At the DFT-PBE level, In3AlGa2N6 (P31m, no. 157) shows a mean atomic volume of 13.7 Å3/atom.
According to DFT-PBE, MoAs (I4_1md, no. 109) (+1% biaxial strain in the (001) plane, other dimensions held) has an average DOS within approximately ±0.2 eV of the Fermi level of 0.715 states/eV per atom and a mean Fermi speed of 3.396 10⁵ m/s.
According to DFT-PBE, PtPdSi2 (Cc, no. 9) (+2% biaxial strain in the (010) plane) has a mean atomic volume of 15.5 Å3/atom.
According to PET-OMat-S (machine-learned potential), AgAuCl2 (R-3m, no. 166) (remark: doubtful: it relaxed to a cell whose proportions differ from the given one's by over 8%) has a frequency of the lowest Γ-point optical mode (negative values denote imaginary frequencies) of -98.72 cm⁻¹.
At the DFT-PBEsol level, ordered ZrW0.5Mo0.5N2 (Cm, no. 8) (-0.5% biaxial strain in the (001) plane) shows an average DOS within approximately ±0.2 eV of the Fermi level of 0.313 states/eV per atom, a strain-induced change in total energy of 1.220 meV per atom and an avg. in-plane stress (+ = tension) of -3.351 GPa.
At the DFT-PBEsol level, AgPbAs (P42/mmc) (at 6 GPa) shows a volume change of -10.26 %.
According to GFN1-xTB (tight binding), ordered MoS0.5Se1.5 (P3m1, no. 156) (+1.2% uniaxial strain along [0001]) (remark: doubtful: it relaxed to a cell whose proportions differ from the given one's by over 8%) has a mean atomic volume of 19.8 Å3/atom.
At the DFT-r2SCAN level, beta-CoAl shows an average DOS within approximately ±0.2 eV of the Fermi level of 0.348 states/eV per atom and a mean Fermi speed of 2.933 10⁵ m/s.
According to PET-OMAD-S (machine-learned potential), TaW (Pm-3m, no. 221) has a mean atomic volume of 16.5 Å3/atom.
According to rev-vdW-DF2, MnSnN2 (P3m1, no. 156) has an average DOS within approximately ±0.2 eV of the Fermi level of 0.442 states/eV per atom, a spin polarisation near the Fermi level of -15.39 % and a maximum local spin moment of 2.223 Bohr magnetons.
At the DFT-PBE level, RbGa3 (I-4m2, no. 119) (-2.4% biaxial strain in the (100) plane) shows a perpendicular strain ε_⊥ along the (100) normal of 2.034 %.
At the DFT (LDA) level, ordered MoSe1.5Te0.5 (P3m1, no. 156) (P3m1 order with 24% unlike pairs) (remark: doubtful: it includes the strain energy of another functional's geometry) shows an energy difference ΔE with respect to the P3m1 arrangement having 6% dissimilar-atom pairs of -0.002 meV per atom.
At the revPBE level, Tl3NbSe4 (I-43m) (on the lattice of Tl3VSe4) shows a directional harmonic mean hole mass ⟨1/m_h*⟩⁻¹ of 0.717 m_e.
At the SCAN level, AuCu3As2 (P-4m2) shows an average DOS within approximately ±0.2 eV of the Fermi level of 0.325 states/eV per atom.
According to SevenNet-0 (machine-learned potential), ilmenite-type MgSnO3 (R-3) (-0.75% uniaxial strain along [0001]) has a mean atomic volume of 11.7 Å3/atom.
According to BLYP, Heusler NbRu2Al has an average DOS within approximately ±0.2 eV of the Fermi level of 0.068 states/eV per atom.
According to GFN1-xTB (tight binding), Ge3C (P3m1, no. 156) has an average DOS within approximately ±0.2 eV of the Fermi level of 0.128 states/eV per atom, a G_H of 31.28 GPa, a Young's modulus E in the Hill approximation of 84.55 GPa, a C11 of 128.6 GPa, a C12 of 82.77 GPa and a C13 of 57.32 GPa.
At the DFT-PBE level, ordered Si0.5Sn0.5 (Cm, no. 8) shows a formation enthalpy of 0.34 eV atom⁻¹.
According to DFT-PBE, Na2NiO2 (I4/mmm, no. 139) has an incompressibility of 31 GPa.
At the DFT-PBE level, brookite TiO2 (-4.5% biaxial strain in the (001) plane, other dimensions held) shows a computed minimum direct band gap of 2.253 eV. As measured, unstrained TiO2 (brookite, Pbca) has a band gap of 3.0 eV.
According to Stillinger-Weber (force field), ordered Cd0.25Hg0.25Zn0.5S (P3m1, no. 156) (+1% biaxial strain in the (10-10) plane) has a mean atomic volume of 22.5 Å3/atom.
According to DFT-PBEsol, TaMn2 (P63/mmc) (-1.6% biaxial strain in the (0001) plane) has a mean atomic volume of 12.5 Å3/atom. Measurements on unstrained TaMn2 (P63/mmc) find a volume of 13.26 Å³/atom (diffraction).
At the PET-MAD-S 1.6 (machine-learned potential) level, VWSi4 (C2/m) (remark: without LO-TO splitting) shows a highest-frequency Γ mode without LO–TO splitting of 452 cm⁻¹.
According to DFT (LDA), Pt3NiGe2Si2 (Pm, no. 6) (remark: doubtful: it includes the strain energy of another functional's geometry) has a formation enthalpy of -0.58 eV atom⁻¹.
At the DFT-PBEsol level, MgCrO4 (Cmcm, no. 63) shows a mean atomic volume of 12.1 Å3/atom. Experimentally, it has a volume of 11.78 Å³/atom (diffraction).
At the SevenNet-l3i5 (machine-learned potential) level, MgScCH (P4/mmm) shows a C44 of 81.23 GPa.
According to DFT-PBEsol, Cs3BrI2 (C2/m, no. 12) (at 6 GPa) has a mean atomic volume of 34.3 Å3/atom.
According to DFT-PBEsol, CsSr2AsCl2 (P-6m2, no. 187) has a mean atomic volume of 33.2 Å3/atom.
At the r2SCAN+rVV10 level, ordered MgGe0.5Si0.5O3 (R3, no. 146) shows a formation enthalpy of -2.76 eV atom⁻¹.
According to DFT-r2SCAN, Zr3Al3C5 (P6_3/mmc, no. 194) (+1% biaxial strain in the (0001) plane) has a perpendicular strain ε_⊥ along the (0001) normal of -0.489 %.
At the DFT-PBE level, ordered Ge1.5Si1.5N4 (C2, no. 5) (+2.4% biaxial strain in the (010) plane) (remark: doubtful) shows a directional harmonic mean hole mass ⟨1/m_h*⟩⁻¹ of 1.473 m_e.
According to rev-vdW-DF2, Cd2Pd (I4/mmm, no. 139) has a mean atomic volume of 18.5 Å3/atom.